Computed values

Task: estimate the r2SCAN meta-GGA result for B1 yttrium monosulphide.
Answer: V/N 21.1 Å^3/atom
When it is measured, the volume is 20.65 Å³/atom (diffraction).

Task: estimate the r2SCAN meta-GGA result for triclinic As$_{4}$MgO$_{8}$ (P-1, #2) (remark: doubtful: a label or description may not fit the structure that was computed).
Answer: V/N 14.3 Å^3/atom

Q: What does rMS-RPBEl give for orthorhombic Al$_{5}$GePt$_{4}$ (Cmmm, #65)?
A: The V/N is 15.2 Å^3/atom.

Q: What does r2SCAN meta-GGA give for orthorhombic AgCNTe (Pnnm, #58)?
A: The V/N is 25.8 Å^3/atom.

Task: estimate the r2SCAN meta-GGA result for CsVN2 (Fd-3m) (-0.5% uniaxial strain along [110]).
Answer: V/N 18.0 Å^3/atom

Task: estimate the MEAM (force field) result for B1 niobium(IV) carbide (biaxial ε$_{∥}$ = -1.6%, (110) plane).
Answer: V/N 11.6 Å^3/atom
As measured, unstrained NbC (Fm-3m) has a volume of 11.16 Å³/atom (diffraction).

Q: What does r2SCAN meta-GGA give for full-Heusler Co$_{2}$GaV?
A: The V/N is 11.7 Å^3/atom.
As measured, it has a volume of 12.08 Å³/atom (diffraction).

Q: What does PET-OMAD-S (machine-learned potential) give for monoclinic C$_{3}$Sn$_{7}$ (Cm, #8)?
A: The V/N is 23.6 Å^3/atom.

Q: What does r²SCAN+D3(BJ) give for FeGaI6 (Cm) (at 1 GPa)?
A: The V/N is 39.2 Å^3/atom.

Task: estimate the DFT (PBEsol) result for hexagonal Pd$_{3}$V (P6$_{3}$/mmc, #194) (biaxial ε$_{∥}$ = +0.75%, (0001) plane).
Answer: V/N 14.2 Å^3/atom
Experiment gives unstrained Pd3V (I4/mmm) a volume of 14.34 Å³/atom (diffraction).

Task: estimate the HSE06 hybrid DFT result for orthorhombic hafnium dioxide (Pca2$_{1}$, #29) (-0.75% axial strain in the [001] direction).
Answer: V/N 11.1 Å^3/atom
Experiment gives unstrained HfO2 (P21/c) a volume of 11.53 Å³/atom (diffraction).

Q: What does DFT (PBEsol) give for tetragonal MgS$_{3}$Zn$_{2}$ (I-4m2, #119)?
A: The V/N is 20.3 Å^3/atom.

Task: estimate the PET-MAD-S 1.6 (machine-learned potential) result for orthorhombic GaN$_{3}$Sc$_{2}$ (Amm2, #38).
Answer: V/N 12.6 Å^3/atom

Task: estimate the MS1 result for tetragonal P$_{2}$PbSi (I-42d, #122).
Answer: V/N 22.7 Å^3/atom

Q: What does HSE06 hybrid DFT give for CoPd2PtTe6 (R-3)?
A: The V/N is 22.9 Å^3/atom.

Task: estimate the r2SCAN meta-GGA result for orthorhombic GaO$_{6}$Y$_{3}$ (Cmc2$_{1}$, #36) (+1.6% axial strain in the [100] direction).
Answer: V/N 13.4 Å^3/atom

Task: estimate the SevenNet-0 (machine-learned potential) result for rhombohedral La$_{2}$NiO$_{6}$V (R-3, #148).
Answer: V/N 12.2 Å^3/atom

Task: estimate the DFT (PBEsol) result for trigonal Ga$_{2}$Mg$_{3}$Pd$_{4}$ (P-3m1, #164) (biaxial ε$_{∥}$ = +1.2%, (0001) plane).
Answer: V/N 15.5 Å^3/atom

Q: What does MACE-MPA-0 (machine-learned potential) give for tetragonal HfPt$_{5}$Y$_{4}$ (P4/mmm, #123)?
A: The V/N is 20.8 Å^3/atom.

Task: estimate the rev-vdW-DF2 result for trigonal nickel diselenide (P-3m1, #164).
Answer: V/N 17.9 Å^3/atom
Measurements on NiSe2 (Pa-3) find a volume of 17.67 Å³/atom (diffraction).

Q: What does r2SCAN meta-GGA give for orthorhombic BaGa$_{2}$Ir (Cmmm, #65)?
A: The V/N is 23.3 Å^3/atom.

Task: estimate the r2SCAN meta-GGA result for LiHfIrSn (F-43m).
Answer: V/N 16.6 Å^3/atom

Task: estimate the DFT-LDA result for tetragonal MnPbSc (P4/nmm, #129).
Answer: V/N 18.9 Å^3/atom

Q: What does DFT (PBEsol) give for CaTiIrAl (P4/nmm) (-1.5% biaxial strain in the (110) plane)?
A: The V/N is 16.7 Å^3/atom.

Task: estimate the HSE06 hybrid DFT result for hexagonal Ag$_{3}$Pt (P6$_{3}$/mmc, #194) (P63/mmc starting geometry).
Answer: V/N 18.6 Å^3/atom

Task: estimate the r²SCAN+D3(BJ) result for monoclinic C$_{4}$H$_{9}$NO$_{4}$Se (Pc, #7) (biaxial ε$_{∥}$ = +0.8%, (001) plane).
Answer: V/N 9.7 Å^3/atom

Q: What does DFT (PBEsol) give for monoclinic hafnium titanate (Pm, #6)?
A: The V/N is 10.2 Å^3/atom.

Task: estimate the rev-vdW-DF2 result for triclinic Pt$_{2}$S$_{2}$SeTe (P1, #1) (ordered, space group P1, 50% unlike pairs).
Answer: V/N 20.8 Å^3/atom

Task: estimate the PET-OMat-S (machine-learned potential) result for tetragonal Cu$_{3}$Ga$_{5}$Ru (I-4m2, #119).
Answer: V/N 16.1 Å^3/atom

Q: What does mBEEF give for Ni3Sb (P63/mmc)?
A: The V/N is 12.4 Å^3/atom.
Measurements on Ni3Sb (Pmmn) find a volume of 13.02 Å³/atom (diffraction).

Task: estimate the r²SCAN+SOC result for rhombohedral H$_{4}$SrTi (R-3m, #166) (at 6 gigapascals).
Answer: V/N 9.9 Å^3/atom

Task: estimate the DFT-LDA result for tetragonal BLiSe$_{2}$ (I-42d, #122) (-1% axial strain in the [001] direction).
Answer: V/N 16.9 Å^3/atom